Computed values

Mg5Co (P4/mmm) by HSE06 hybrid DFT → mean atomic volume 19 Å³/atom
AgGaSeTe (Cc) by PBEsol+D3 (remark: doubtful: this method may have relaxed the cell to another structure than the given one) → mean atomic volume 27 Å³/atom
Mg2ScIn (P4/mmm) by DFT (PBEsol) → mean atomic volume 22 Å³/atom
Mg2PbSnSe4 (Pmm2, orthorhombic) by DFT (PBEsol) → mean atomic volume 24 Å³/atom
Y2CuIn (Fm-3m, cubic) by PET-OMAD-S (machine-learned potential) → mean atomic volume 23 Å³/atom
ordered Sb1.5P1.5AsAl (Imm2, orthorhombic) by BLYP → mean atomic volume 29 Å³/atom
TiMo2Al9 (Fmmm, orthorhombic) by HISS → mean atomic volume 15 Å³/atom
γ-copper(I) bromide (F-43m, cubic), at 1.5 GPa by DFT (PBEsol) → mean atomic volume 21 Å³/atom [expt.: CuBr (F-43m) at ambient pressure: volume = 23.03 Å³/atom (diffraction)]
PdAg (Fddd, orthorhombic) by HSE06 hybrid DFT → mean atomic volume 16 Å³/atom
Hg4Se3S (Amm2) by Stillinger-Weber (force field) → mean atomic volume 29 Å³/atom
Zr2CoNi (P21/m) by r2SCAN meta-GGA → mean atomic volume 16 Å³/atom
La2NiAg (P4/mmm, tetragonal) by SevenNet-0 (machine-learned potential) → mean atomic volume 25 Å³/atom
Cu3TaS2Te2 (Cmm2, orthorhombic) by PET-OMat-S (machine-learned potential) → mean atomic volume 24 Å³/atom
ordered Mg0.2Cd0.2Hg0.6S (R3m, rhombohedral) by SevenNet-l3i5+D3(BJ) (machine-learned potential) → mean atomic volume 25 Å³/atom
La2ZrScGe2 (Immm, orthorhombic), at 2 GPa by DFT (PBEsol) → mean atomic volume 24 Å³/atom
ZnSiN2 (I-42d) by r2SCAN meta-GGA → mean atomic volume 10 Å³/atom
CaSiAs2 (I-42d, tetragonal) by AM05 → mean atomic volume 24 Å³/atom
ordered CdS0.5Te0.5 (P-4m2, tetragonal), +1.2% uniaxial strain along [100] by Stillinger-Weber (force field) → mean atomic volume 29 Å³/atom
Zn2SnS4 (I-4, tetragonal) by DFT-LDA → mean atomic volume 21 Å³/atom
ordered Al1.5In0.5S2Se (Cm, monoclinic) by DFT-LDA → mean atomic volume 24 Å³/atom
AlPt5P (P4/mmm, tetragonal) by vdW-DF-C09 → mean atomic volume 15 Å³/atom
ordered ZrTaSi0.5Ge0.5 (Imma, orthorhombic), -1% biaxial strain in the (001) plane by DFT (PBEsol) → mean atomic volume 18 Å³/atom
LaYPt2 (Amm2) by MACE-MPA-0 (machine-learned potential) → mean atomic volume 24 Å³/atom
BaCaAu2Zn2 (P-3m1) by MS-B86bl → mean atomic volume 25 Å³/atom